Calculated properties

1. CrAl2Mo2C5 (R3m, rhombohedral): r2SCAN theoretical electronic band gap 0.00 eV
2. YCu4Al2 (I4/mmm, tetragonal): r2SCAN lattice parameter along the a axis 6.354 Å, length of lattice vector c 5.108 Å, density ρ 6.394 g/cm^3, average distance from each atom to its closest neighbor 2.509 Å, shortest Cu nearest-neighbour distance 2.418 Å, maximum first-shell bond length around copper 3.073 Å
3. Mg2IrZnO6 (R3, rhombohedral), [11-20], [0001] shear strain component = +4.5%: PBEsol electronic density of states near the Fermi level (within about 0.2 eV) 0.696 states/eV per atom, strain-induced change in total energy 3.048 meV per atom, shear stress τ 2.054 GPa
4. argyrodite-type Li6PS5Cl: LDA theoretical direct gap Eg,dir 2.052 eV [experiment: band gap 3.88 eV (powder, UV-vis diffuse reflectance)]
5. Sb2As2Te3 (Pm), at 1.5 GPa: rev-vdW-DF2 electronic density of states near the Fermi level (within about 0.4 eV) 0.198 states/eV per atom
6. Sc6SnGeO4 (C2/m, monoclinic): r2SCAN formation energy from the elements -2.26 eV/atom
7. CaLaGdCu6 (P6/mmm, hexagonal): r2SCAN electronic density of states near the Fermi level (within about 0.4 eV) 0.578 states/eV per atom, spin polarization P close to the Fermi level 5.20 %, ω_max(Γ) of the simulation cell 221.0 cm⁻¹, maximum atom-resolved spin moment 7.242 μ_B, energy difference ΔE with respect to the P-6m2 ordered configuration 0.384 meV per atom
8. CaLaPd2As2 (P-3m1), -0.75% biaxial strain in the (0001) plane: SevenNet-l3i5 (machine-learned potential) strain-induced change in total energy 1.230 meV per atom, mean biaxial stress (tension positive) -1.186 GPa